formula & space group & case & method & remark & result & lab value \\
\hline
Sr5N2S2 & C2/m & (010) surface, 7.3 Å film & HISS & - & calculated minimum direct energy gap 1.664 eV & - \\
(110)-oriented SrPbSe2 surface & P4/mmm & 12.3 Å thin film & r2SCAN+SOC & - & calculated minimum direct energy gap 0.942 eV & - \\
(10-10)-oriented NaIrS2 surface & P-3m1 & 9.4 Å thin film & hybrid DFT (HSE06) & - & calculated minimum direct energy gap 0.872 eV & - \\
CsAuF6 & R-3m & - & hybrid DFT (HSE06) & - & calculated minimum direct energy gap 4.753 eV & - \\
Te2As2Se & R-3m & - & HSE06+D3 & - & calculated minimum direct energy gap 0.855 eV & - \\
(100)-oriented NaZnAsO4 surface & I-4 & 7.7 Å thin film & hybrid DFT (HSE06) & - & calculated minimum direct energy gap 4.599 eV & - \\
fergusonite LaNbO4 & C2/c & (110) surface, 9.8 Å film & DFT (PBEsol) & - & calculated minimum direct energy gap 3.670 eV & LaNbO4 (C2/c): optical gap = 4.35 eV (from a fit that allows for excitons, at an unstated temperature, by diffuse reflectance, on a powder) \\
Sr2OPo & P4/nmm & - & hybrid DFT (HSE06) & - & calculated minimum direct energy gap 2.635 eV; orientationally averaged effective hole mass (harmonic average) 0.434 m₀ & - \\
CsPbTlBr6 & P312 & (11-20) surface, 7.5 Å film & HSEsol+SOC & - & calculated minimum direct energy gap 2.830 eV & - \\
(100)-oriented Mg2HfO4 surface & C2/m & 15.8 Å thin film & HISS+SOC & - & calculated minimum direct energy gap 6.480 eV & - \\
HgP2 & Cm & - & r2SCAN+SOC & - & calculated minimum direct energy gap 0.908 eV & - \\
(100)-oriented Li2BaSiTe4 surface & I-42m & 11.2 Å thin film & HSEsol & - & calculated minimum direct energy gap 1.940 eV & - \\
(110)-oriented BeZnTe2 surface & I-42d & 4.1 Å thin film & DFT (r2SCAN) & - & calculated minimum direct energy gap 3.030 eV & - \\
(010)-oriented Sr2Sc2O5 surface & C2/m & 8.2 Å thin film & HISS & - & calculated minimum direct energy gap 4.885 eV & - \\
VPO5 & P4/nmm & two-dimensional structure, 1 ML & HSE06+D3 & - & calculated minimum direct energy gap 3.613 eV; orientationally averaged effective hole mass (harmonic average) 1.646 m₀ & - \\
(010)-oriented CaWO4 surface & P2/c & 17.3 Å thin film & hybrid DFT (HSE06) & - & calculated minimum direct energy gap 5.247 eV & - \\
Mg2SeTe & R-3m & (10-10) surface, 10.4 Å film & MS2 & - & calculated minimum direct energy gap 0.665 eV & - \\
ordered In0.5Al0.5P0.75As0.25 & P3m1 & - & sX-LDA & - & calculated minimum direct energy gap 1.646 eV & - \\
RaTe & Fm-3m & (110) surface, 12.6 Å film & N12-SX & - & calculated minimum direct energy gap 2.091 eV & - \\
CoAsTe & P213 & (001) surface, 11.8 Å film & hybrid DFT (HSE06) & - & calculated minimum direct energy gap 0.909 eV & - \\
Ga2AlBAs4 & Cm & (010) surface, 9.6 Å film & HISS & - & calculated minimum direct energy gap 1.824 eV & - \\
KLi2Sb & Pmmn & (010) surface, 14.0 Å film & GW (G0W0@r2SCAN) & - & calculated minimum direct energy gap 2.317 eV & - \\
ordered Hf0.5Ti0.5S2 & C2/m & - & HISS & - & calculated minimum direct energy gap 1.527 eV; orientationally averaged effective hole mass (harmonic average) 0.329 m₀ & - \\
AsSe2 & C2 & two-dimensional structure, 2-layer & DFT (r2SCAN) & - & calculated minimum direct energy gap 1.900 eV & - \\
Al5As3Sb2 & R3m & (11-20) surface, 4.1 Å film & hybrid DFT (HSE06) & - & calculated minimum direct energy gap 2.527 eV & - \\
(010)-oriented KCaBrI2 surface & P21/m & 6.9 Å thin film & HSE03 & - & calculated minimum direct energy gap 4.246 eV & - \\
(110)-oriented cubic CaAuBi surface & - & 4.8 Å thin film & HSE12s & doubtful: the gap is so narrow that the bands may be crossed or inverted & calculated minimum direct energy gap 0.118 eV & - \\
(11-20)-oriented ordered MgS0.5Te0.5 surface & R3m & 10.6 Å thin film & hybrid DFT (HSE06) & - & calculated minimum direct energy gap 3.055 eV & - \\
(001)-oriented SrSeO4 surface & I41/a & 9.1 Å thin film & GW (G0W0@r2SCAN) & - & calculated minimum direct energy gap 7.672 eV & - \\
(010)-oriented ordered Mg0.5Hg0.5S surface & Cm & 3.8 Å thin film & HISS & - & calculated minimum direct energy gap 3.498 eV & - \\
(010)-oriented Ga2Si2O7 surface & P21/c & 4.7 Å thin film & GW (G0W0@r2SCAN) & - & calculated minimum direct energy gap 6.152 eV & - \\
MgPb3S2Se2 & R3m & (11-20) surface, 6.2 Å film & HISS+SOC & - & calculated minimum direct energy gap 1.032 eV & - \\